DFT results

Compound & Symmetry & System & Functional & Result & experiment \\
\hline
LaAg2O4 & I41/a & -1.5% biaxial strain in the (001) plane & r2SCAN & a-axis length 5.993 Å; length of lattice vector c 10.53 Å; crystallographic density Dx 7.350 g cm⁻³; avg. NN distance rNN 2.116 Å; min. Ag–1NN distance 2.051 Å; maximum distance from Ag to its first-shell neighbors 2.080 Å & - \\
C2H9N4O4As & Cc, #9 & at 1 GPa & r2SCAN+D3(BJ) & a-axis length 6.601 Å; crystallographic density Dx 2.201 g cm⁻³; avg. NN distance rNN 1.160 Å; min. N–1NN distance 1.012 Å; maximum distance from N to its first-shell neighbors 1.037 Å & - \\
Cr2TiHf3Si4 & Amm2, #38 & - & r2SCAN & a-axis length 3.754 Å; unit-cell edge length b 9.162 Å; length of lattice vector c 8.989 Å; crystallographic density Dx 8.591 g cm⁻³; avg. NN distance rNN 2.480 Å; min. Ti–1NN distance 2.523 Å & - \\
UCoAl4 & P-62m & - & PBEsol & a-axis length 9.043 Å; length of lattice vector c 4.060 Å; crystallographic density Dx 7.016 g cm⁻³; avg. NN distance rNN 2.532 Å; min. Co–1NN distance 2.328 Å; maximum distance from Co to its first-shell neighbors 2.737 Å & a = 9.161, c = 4.114 Å (293 K, diffraction) \\